Within r2SCAN meta-GGA, the potassium zinc beryllium fluoride KZnBe3F9 (space group P-6c2) is found to have a maximum Pockels coefficient r_max of 0.41 pm/V, a maximum electro-optic figure of merit n³r of 1.03 pm/V and a max. EO figure of merit n³r/εr (εr parallel to the field) of 0.24 pm/V.
Electrons in C4H7InO5 (space group Cmcm) was studied in HSE06+SOC, where its Seebeck coefficient S at T = 900 K and doping concentration 1e+18 cm⁻³ equals -612 uV/K, its Seebeck coefficient S at T = 900 K and doping concentration 1e+19 cm⁻³ equals -414 uV/K, its Seebeck coefficient S at T = 900 K and doping concentration 1e+20 cm⁻³ equals -223 uV/K and its Seebeck coefficient S at T = 900 K and doping concentration 1e+21 cm⁻³ equals -71 uV/K.
Within r2SCAN+rVV10, ordered CdTe0.5Se0.5 (space group R3m) is found to have a first moment of the normalized cadmium partial phonon density of states of 97 cm⁻¹, a first moment of the normalized tellurium partial phonon density of states of 110 cm⁻¹ and a first moment of the normalized selenium partial phonon density of states of 139 cm⁻¹.
brushite CaHPO4·2H2O was studied in r2SCAN+rVV10, where its Ps equals 25.8 μC/cm2, its switching energy barrier ΔE (upper limit) equals 66.0 meV atom⁻¹, its polar double-well depth (upper bound) equals 31.4 meV atom⁻¹, its ideal polarisation reversal field (upper limit) equals 359 MV/cm and its nonpolar reference energy per atom above the polar state equals 31.4 meV atom⁻¹.
MgAl2TeS6 (space group C2/c) (temp. 300 K) was studied in r2SCAN meta-GGA, where its phonon thermal conductivity equals 2.9 W m-1 K-1, its phonon thermal conductivity of the isotopically pure crystal equals 2.9 W m-1 K-1, its lattice thermal conductivity including grain-boundary scattering (100 nm grains) equals 1.9 W m-1 K-1, its lattice thermal diffusivity equals 1.7 mm²/s, its isochoric volumetric heat capacity equals 1.68 MJ/(m³ K) and its heat-capacity-weighted anharmonic phonon linewidth as a percentage of frequency equals 1.9.
Within r2SCAN+SOC, positive charge carriers (holes) in Ag2CdSiTe4 (space group I-42m) (remark: The undoped crystal's own electrons and holes change the coefficient by 10 μV/K or more up to 10¹⁸ per cm³ at 600 K and up to 10¹⁹ at 900 K, and the second set's often at heavier doping and lower temperature too. Those values, of which some even have their sign reversed, hang on the gap, and on giving electrons and holes the same relaxation time. r2SCAN usually makes a gap too narrow. HSE06 gives these bands a gap of 0.90 eV) is found to have a Seebeck coefficient S at T = 600 K and doping concentration 1e+18 cm⁻³ of 523 uV/K, a Seebeck coefficient S at T = 600 K and doping concentration 1e+19 cm⁻³ of 360 uV/K, a Seebeck coefficient S at T = 600 K and doping concentration 1e+20 cm⁻³ of 196 uV/K and a Seebeck coefficient S at T = 600 K and doping concentration 1e+21 cm⁻³ of 92 uV/K.
the magnesium zinc tin oxide MgZnSnO4 (space group Imma) was studied in r2SCAN meta-GGA, where its highest phonon frequency ω_max equals 695 cm⁻¹, its zone-center wavenumber νLO of the highest longitudinal mode equals 695 cm⁻¹, its ⟨ωph⟩ equals 369 cm⁻¹, its Debye temperature from the mean phonon frequency equals 707 K, its max. phononic bandgap width equals 0 cm⁻¹ and its zero-point energy correction equals 68.5 meV atom⁻¹.
Within r2SCAN meta-GGA, CdZn4Se4S (space group Imm2) is found to have a one-dimensional r.m.s. amplitude of vibration of cadmium atoms at 0 K of 0.045 angstrom, a one-dimensional r.m.s. amplitude of vibration of zinc atoms at 0 K of 0.049 angstrom, a one-dimensional r.m.s. amplitude of vibration of selenium atoms at 0 K of 0.042 angstrom and a one-dimensional r.m.s. amplitude of vibration of sulfur atoms at 0 K of 0.051 angstrom.
the La-Cu-In compound LaCuIn (space group P-62m) was studied in r2SCAN meta-GGA, where its pressure derivative of the highest mode frequency equals 4.7 cm-1/GPa, its Grueneisen coefficient of the highest-lying vibrational mode equals 1.90, its minimum mode Grüneisen parameter γ_min (ω ≥ 50 cm-1) equals 1.0 and its bulk modulus equals 66 GPa.
P2Te2O9 (space group Cc) was studied in r2SCAN meta-GGA, where its hole polaron coupling constant (Froehlich alpha) equals 5.23, its binding energy of the hole polaron equals 384 meV and its average longitudinal optical (LO) phonon energy equals 68 meV.
Within r2SCAN meta-GGA, Ba2CaB6O12 (space group R-3) is found to have a square root of the c-axis mean-square displacement (MSD) of Ba at 298 K of 0.113 angstrom, an rms displacement of Ba perpendicular to c at 298 K of 0.089 angstrom, a square root of the c-axis mean-square displacement (MSD) of Ca at 298 K of 0.101 angstrom, an rms displacement of Ca perpendicular to c at 298 K of 0.089 angstrom, a square root of the c-axis mean-square displacement (MSD) of B at 298 K of 0.121 angstrom and an rms displacement of B perpendicular to c at 298 K of 0.083 angstrom.
Within r2SCAN+U, Sr2FePdO6 (space group R-3) is found to have an E_f of -1.94 eV/atom.
Ti6Ni7Al16 (space group Fm-3m) was studied in r2SCAN meta-GGA, where its ωp equals 2.4 eV, its root-mean-square Fermi velocity equals 0.33 ×10⁶ m/s, its electron–phonon coupling-weighted log-average phonon energy ħω_log equals 17 meV, its coupling-weighted RMS phonon energy equals 24 meV, its electron-phonon coupling constant λ times mean square phonon energy equals 170 meV² and its phonon energy at 50% of the integrated e-ph coupling strength λ equals 19 meV.
Electrons in Li7VN4 (space group P42/nmc) was studied in r2SCAN+SOC, where its Seebeck coefficient S at T = 300 K and doping concentration 1e+18 cm⁻³ equals -583 uV/K, its Seebeck coefficient S at T = 300 K and doping concentration 1e+19 cm⁻³ equals -385 uV/K, its Seebeck coefficient S at T = 300 K and doping concentration 1e+20 cm⁻³ equals -194 uV/K and its Seebeck coefficient S at T = 300 K and doping concentration 1e+21 cm⁻³ equals -55 uV/K.
AlSiAsS (space group P3m1) was studied in r2SCAN meta-GGA (remark: signs depend on the cell's orientation), where its nonlinear optical coefficient d33 equals -15.9 pm/V, its nonlinear optical coefficient d22 equals 14.3 pm/V and its nonlinear optical coefficient d31 equals 8.53 pm/V.
Within r2SCAN meta-GGA, the lead indium sulfide PbIn2S4 (space group Pnma) is found to have a frequency of the highest polar LO mode of 322 cm⁻¹.
Positive charge carriers (holes) in β-LaS2 was studied in r2SCAN+SOC (remark: The undoped crystal's own electrons and holes change the coefficient by 10 μV/K or more up to 10¹⁸ per cm³ at 900 K, and the second set's often at heavier doping and lower temperature too. Those values hang on the gap, and on giving electrons and holes the same relaxation time. r2SCAN usually makes a gap too narrow. HSE06 gives these bands a gap of 1.30 eV), where its Seebeck coefficient S at T = 300 K and doping concentration 1e+18 cm⁻³ equals 593 uV/K, its Seebeck coefficient S at T = 300 K and doping concentration 1e+19 cm⁻³ equals 395 uV/K, its Seebeck coefficient S at T = 300 K and doping concentration 1e+20 cm⁻³ equals 200 uV/K and its Seebeck coefficient S at T = 300 K and doping concentration 1e+21 cm⁻³ equals 45 uV/K.
The XPS Cu 2p signal of ordered CuGaSe1.5S0.5 (space group C2) (reference: copper, in space group 225) was studied in r2SCAN meta-GGA, where its binding energy EB (E_VBM = 0) equals 932.39 eV, its BE shift equals -0.31 eV, its initial-state contribution to the core-level shift equals -1.35 eV and its final-state contribution to the core-level shift equals 1.04 eV.
Within r2SCAN+SOC, AgAuTeSe3 (space group P21/m) (remark: The undoped crystal's own electrons and holes change the coefficient by 10 μV/K or more up to 10¹⁹ per cm³ at 300 K, up to 10²⁰ at 600 K and up to 10²⁰ at 900 K, and the second set's often at heavier doping and lower temperature too. Those values hang on the overlap, and on giving electrons and holes the same relaxation time. r2SCAN can close a real gap. HSE06 gives these bands a gap of 0.28 eV) is found to have an intrinsic carrier concentration ni at T = 300 K of 1.2e+19 cm^-3, an intrinsic carrier concentration ni at T = 600 K of 2.9e+19 cm^-3 and an intrinsic carrier concentration ni at T = 900 K of 6e+19 cm^-3.
(O2)SnF5 (space group C2) was studied in r2SCAN+rVV10, where its constant-volume specific heat (Cv, 298 K) equals 0.668 J/g·K.
ordered GeSe0.5S0.5 (space group Pmc21) was studied in r2SCAN and r2SCAN+rVV10 (remark: signs depend on the cell's orientation), where its electronic part of the linear electro-optic coefficient r33 equals -1.53 pm/V, its electronic part of the linear electro-optic coefficient r23 equals 0.11 pm/V, its electronic part of the linear electro-optic coefficient r42 equals 0.10 pm/V, its electronic part of the linear electro-optic coefficient r51 equals 0.20 pm/V and its electronic part of the linear electro-optic coefficient r13 equals 0.19 pm/V.
Ga4SiO8 (space group C2/m) (temp. 300 K) was studied in r2SCAN meta-GGA, where its phonon thermal conductivity equals 11 W m-1 K-1, its phonon thermal conductivity of the isotopically pure crystal equals 11 W m-1 K-1, its lattice thermal conductivity including grain-boundary scattering (100 nm grains) equals 7.4 W m-1 K-1, its lattice thermal diffusivity equals 4.1 mm²/s, its isochoric volumetric heat capacity equals 2.78 MJ/(m³ K) and its heat-capacity-weighted anharmonic phonon linewidth as a percentage of frequency equals 2.4.
Rb3VO(CO3)(O2)2 (space group Cm) was studied in r2SCAN meta-GGA, where its frequency of the highest polar LO mode equals 1619 cm⁻¹.
Within r2SCAN meta-GGA, BaTiO3 (space group C2221) is found to have a cell volume per atom of 13.3 Å3/atom. As measured, BaTiO3 (R3m) has a volume of 12.85 Å³/atom (diffraction).